Computed values

Within r2SCAN, ScTi3CN3 [Pm-3m] is found to have a formation energy of -1.77 eV per atom.
rhombohedral AgSbTe2 was studied in HSE06, where its formation energy equals -0.11 eV per atom. When AgSbTe2 (Fm-3m) is measured, the formation enthalpy is -44.5 kJ/mol (298 K, EMF).
Within HSE06, kesterite Cu2ZnSiS4 is found to have a formation energy of -0.70 eV per atom.
Within r²SCAN+rVV10, rutile TiO2 [P4_2/mnm] is found to have a formation energy of -3.37 eV per atom. Experimentally, TiO2 (P42/mnm) has a formation enthalpy of -944 kJ/mol (rutile, 298 K).
K3BAs2 [R-3c] was studied in r²SCAN+rVV10, where its formation energy equals -0.47 eV per atom.
VPd2 [Immm] was studied in r2SCAN, where its formation energy equals -0.31 eV per atom.
Mo6IrSi [Pm-3] was studied in r2SCAN, where its formation energy equals -0.22 eV per atom.
Within PBEsol, Mo2CH [I41/amd] is found to have a formation energy of -0.18 eV per atom.
Cd2OBr2 [P3m1] was studied in r²SCAN+rVV10, where its formation energy equals -0.97 eV per atom.
Within r²SCAN+rVV10, CaBe(CO3)2 [C2] is found to have a formation energy of -2.25 eV per atom.
ordered W0.5Mo0.5O3 [R3] was studied in r²SCAN+rVV10, where its formation energy equals -2.19 eV per atom.
Within r2SCAN, LiMgSCl [Pmn2_1] is found to have a formation energy of -1.82 eV per atom.
Within r²SCAN+rVV10, La3CuSiSe7 [P6_3] is found to have a formation energy of -1.70 eV per atom.
Within r2SCAN, Hf3C [P6_3/mmc] is found to have a formation energy of -0.53 eV per atom.
Within HSE06+D3, MoSeS [R3m] is found to have a formation energy of -0.86 eV per atom.
TlBS2 [R-3c] was studied in r²SCAN+rVV10, where its formation energy equals -0.53 eV per atom.
Nb2CAs MAX phase was studied in r2SCAN, where its formation energy equals -0.75 eV per atom.
Within r2SCAN, Nb2N3 [C2/c] is found to have a formation energy of -1.04 eV per atom.
InSeCl [R3m] was studied in r²SCAN+rVV10, where its formation energy equals -1.00 eV per atom.
Within r2SCAN, ZrV2O7 [R-3m] is found to have a formation energy of -2.89 eV per atom.
Within r2SCAN, Li2In3 [P4/mmm] is found to have a formation energy of -0.28 eV per atom.
Within r2SCAN, PrCd2 [P6/mmm] is found to have a formation energy of -0.41 eV per atom. Experimentally, it has a formation enthalpy of -138 kJ/mol (powder, 298 K, solution calorimetry in liquid Sn).
Mg2Rh2BeZn [P4/mmm] was studied in r2SCAN, where its formation energy equals -0.37 eV per atom.
Within r2SCAN, Cs2Sr2W3O12 [C2] is found to have a formation energy of -2.65 eV per atom.